rutile ruthenium(IV) oxide(100), 4.5-Å-thick slab by DFT-PBEsol => work function 5.40 eV; vs observed: RuO2 (P42/mnm): work function 5 eV
Ga2SeTe2 (Cm), Sb atom occupying a Te lattice site, site fraction 1/14 by DFT-HSE06 => calculated widest gap near the Fermi level 1.608 eV, calculated gap between filled and empty levels 0.000 eV; vs observed: undoped Ga2SeTe2 (defect zincblende with ordered vacancy planes, F-43m): band gap 1.22 eV (optical transmission and reflectance)
ZrPd4Al3(10-10) (R-3m), 6.3-Å-thick slab by DFT-r2SCAN (remark: doubtful: it includes the strain energy of another functional's geometry) => surface energy 1.67 J/m2
Ti2V2CN3 (R-3m) by DFT-r2SCAN => volume 9.2 Å³/atom